Calculated properties

LiSbS [No. 129]
functional: r2SCAN+rVV10
volume per atom: 23 Å^3/atom

YHf3Ir2 [Pmc21]
functional: r²SCAN
E_form: -0.8 eV atom⁻¹

InGaTe [P3m1]
functional: HSE06
mass density: 6.16 g/cc
ΔE vs. competing phases: 131 meV per atom

Y5Ge4 [No. 64]
functional: r²SCAN
E_form: -1.0 eV atom⁻¹

Lu2MgSe4 [Fd-3m]
functional: derived from HSE06, and from the study of doping limits (r2SCAN+rVV10, against HSE06's band edges)
separation of the n-type and p-type Fermi-level pinning energies: 2.77 eV

CdAlSbSe [No. 29], neutral V(Se)
functional: r2SCAN+rVV10
vacancy-induced change in total magnetic moment: 0.00 μB

ScCoNiSn(110) surface [No. 216]
functional: the study of adsorption in BEEF-vdW (on RPBE's structures)
BEEF-vdW ensemble spread of the H* binding energy: 0.07 eV
BEEF-vdW ensemble spread in ΔE_ads(CH3): 0.13 eV
BEEF-vdW ensemble uncertainty in the adsorption energy difference between H and CH3: 0.07 eV

CsNdCdTe3(010) surface [No. 63]
functional: r2SCAN+rVV10
remark: 4f levels left out
E_vac − E_VBM: 3.1 eV

Cs3Mg2Cl7 [No. 139]
functional: r2SCAN+rVV10
volume per atom: 29 Å^3/atom
measured: volume = 27.95 Å³/atom (diffraction)

CaZnTeS [R3m]
functional: r2SCAN+rVV10
volume per atom: 30 Å^3/atom

Sr9Sn3N2 [No. 164]
functional: r2SCAN+rVV10
Wulff shape elongation: 1
ECS flatness: 1.121
fraction of the Wulff shape covered by the predominant {hkl} family: 29 %
weighted surface energy of the Wulff shape: 0.70 J/m^2
energy of formation of a 5 nm nanocrystal: -0.657 eV atom⁻¹
particle sphericity from the Wulff construction: 0.94

ordered AgGaTe0.4375Se0.0625S1.5 [No. 5]
functional: r2SCANh
calculated band gap: 2.0 eV

Al48ZrGe11O96 [No. 12]
functional: r²SCAN
mass density: 3.98 g/cc
ΔE vs. competing phases: 24 meV per atom
energy of cohesion: 6.15 eV atom⁻¹

Zr15GaSi16 [No. 5]
functional: LDA
E_form: -0.9 eV atom⁻¹

AgAlSnTe4 [No. 82]
functional: HSE06
calculated band gap: 1.2 eV

Mg3RhSn(011) surface [No. 63]
functional: PBEsol
surface energy per unit area: 1.0 J/m^2